Computed values

crystal	space group	system	functional	remark	result	measured
Li2TaVO6	R3	-	DFT-LDA	-	lattice constant a 4.983 Å; c-axis length 13.35 Å; crystal density 5.930 g/cm³; average nearest-neighbour interatomic distance 1.848 Å; average distance from Li to its 3 nearest neighbors 2.009 Å	-
rock-salt AgCl	-	Pb at the Ag position, 1 in 16	DFT-LDA	doubtful	substitutional energy 0.0 eV	-
cubic diamond (C)	-	(110) surface plane, 3.8 Å film, hydrogen-capped	HSE06 hybrid DFT	-	calculated smallest direct gap 3.585 eV	bulk C (diamond, Fd-3m): smallest direct gap = 7.3 eV (298 K)
Sb<sub>2</sub>RuFeO<sub>6</sub>	R3, No. 146	-	MACE-MPA-0 (machine-learned potential)	-	elastic constant C<sub>11</sub> 104.1 GPa; elastic constant C<sub>12</sub> 72.53 GPa; elastic constant C<sub>13</sub> 11.83 GPa; elastic constant C<sub>33</sub> 71.70 GPa; elastic constant C<sub>44</sub> 10.80 GPa; maximum zone-centre vibrational frequency of the computational cell 598.5 1/cm	-
wurtzite-derived MgGeN<sub>2</sub>	-	(100) surface plane, 8.3 Å film	HSE06@PBE	-	ionization potential 5.7 eV	-
W<sub>4</sub>Se<sub>5</sub>Te<sub>3</sub>	Pm, No. 6	-	rev-vdW-DF2	-	lattice constant a 5.859 Å; lattice parameter b 3.390 Å; c-axis length 13.63 Å	-
TiWRh2	P4/mmm	(110) surface, 5.9 Å film	PET-OMAD-S (machine-learned potential)	-	surface energy 2.6 J m⁻²	-
Ta<sub>2</sub>HfMgO<sub>8</sub>	C2, No. 5	neutral Ta vacancy (site 1 of 2), 24-atom cell	DFT (PBE)	-	avg. 1NN radial relaxation around the defect (+ outward, − inward) 0.374 Å; maximum atomic displacement in the host lattice 0.461 Å	-
Cu3Ti-type SnCu<sub>3</sub>	-	(100) surface plane, 8.5 Å film	PBE+D3(BJ)	-	E<sub>vac</sub> − E<sub>F</sub> 4.6 eV	-
In<sub>4</sub>S<sub>5</sub>Se	C2, No. 5	-	HSE06 hybrid DFT	doubtful: the k-points may have missed a band edge, or a crossing of bands	calculated maximum gap around the Fermi energy 1.223 eV; calculated energy gap between occupied and unoccupied states 1.223 eV	-
PdAs<sub>2</sub>	C2/c, No. 15	Au at the Pd position, 1 in 18	r2SCAN+D3(BJ)-ATM	doubtful: it includes the strain energy of another functional's geometry	substitutional energy 0.9 eV	-
Li<sub>4</sub>Cl<sub>3</sub>Br	Cmmm, No. 65	Te at the Cl position (site 2 of 2), 1 in 12	RPBE	-	net spin magnetization integrated over the cell 1 Bohr magnetons; maximum atom-resolved spin moment 0.635 Bohr magnetons	-
AgMg	C2/m, No. 12	-	DFT (PBE)	-	average distance from Mg to its 12 nearest neighbors 3.033 Å; average distance from Ag to its 12 nearest neighbors 3.008 Å	-
chalcopyrite GaCuTe<sub>2</sub>	-	(110) surface plane, 6.5 Å film	r2SCAN meta-GGA	-	electron affinity (EA) 4.4 eV	-
AlBNP	P3m1, No. 156	-	r2SCAN meta-GGA	-	volume per atom 11 Å³/atom	-
tetragonal TlSe	-	-	DFT (PBEsol)	-	volume per atom 28 Å³/atom	volume = 28.02 Å³/atom (diffraction)
InScN<sub>2</sub>	R-3m, No. 166	(11-20) surface plane, 8.1 Å film	DFT (PBEsol)	-	electron affinity (EA) 4.0 eV	-
Al<sub>4</sub>AgNi<sub>2</sub>Ru	R-3m, No. 166	Si at the Al position (next to 1 Ag, 6 Al, 4 Ni and 3 Ru), 25% Si	DFT (PBE)	doubtful	c-axis length 21.14 Å	-
Janus SnSSe	P3m1, No. 156	neutral interstitial Sn, under +0.8% of biaxial strain in the (0001) plane, 27-atom cell	PBE+D3(BJ)	-	calculated energy gap between occupied and unoccupied states 0.000 eV	-
MgCdO<sub>2</sub>	R-3m, No. 166	-	DFT (PBEsol)	-	volume per atom 11 Å³/atom	-
MnPS3	C2/m	sheet, 2 layers	DFT-LDA	not the ground state	E<sub>vac</sub> − E<sub>F</sub> 5.4 eV	MnPS3 (layered MPS3 structure, C2/m): work function = 5.45 eV (few layers, 13 layers, (001) face, ARPES secondary electron cutoff)
LiNaCl<sub>2</sub>	P4/mmm, No. 123	(110) surface plane, 8.1 Å film	HSE06 hybrid DFT	-	ionization potential 7.7 eV	-
MgY2Sb2	P4/mbm	-	PW91	doubtful: it includes the strain energy of another functional's geometry	formation energy per atom -0.9 eV/atom	-
alpha-Ti	P63/mmc	(0001) surface, 9.2 Å film	DFT (PBEsol)	-	average nearest-neighbour interatomic distance 2.707 Å; slab thickness between the outermost nuclei 6.662 Å; smallest interatomic separation 2.707 Å	-
Ti3MoAl8	Imm2	neutral O interstitial, 24-atom cell	DFT (PBEsol)	-	maximum atomic displacement in the host lattice 0.163 Å	-
hcp Y	P63/mmc	(10-10) surface, 18.7 Å film	r2SCAN meta-GGA	-	average nearest-neighbour interatomic distance 3.519 Å; slab thickness between the outermost nuclei 16.80 Å; smallest interatomic separation 3.449 Å	-
rock-salt MgSe	Fm-3m	-	HSE06@PBE	-	calculated maximum gap around the Fermi energy 2.679 eV; calculated energy gap between occupied and unoccupied states 2.679 eV	MgSe (zinc blende, F-43m): band gap = 4.05 eV (300 K)
AgCo	P-6m2, No. 187	(11-20) surface plane, 6.8 Å film	RPBE	-	net spin moment 0.9 μB/atom	-
BaSrHf2O6	I-42m	(100) surface, 11.7 Å film	DFT (PBE)	-	average nearest-neighbour interatomic distance 2.152 Å; slab thickness between the outermost nuclei 10.82 Å; smallest interatomic separation 1.942 Å	-
NbPt2	Immm	(001) surface, 8.5 Å film	DFT-LDA	doubtful: it includes the strain energy of another functional's geometry	surface energy 2.8 J m⁻²	-
B3 BeSe	-	neutral Se vacancy, 54-atom cell, Se-rich	DFT (PBEsol)	-	formation enthalpy 4.8 eV	-
CeTe	Fm-3m	(001) surface, 6.2 Å film	RPBE	-	maximum atom-resolved spin moment 0.938 Bohr magnetons	-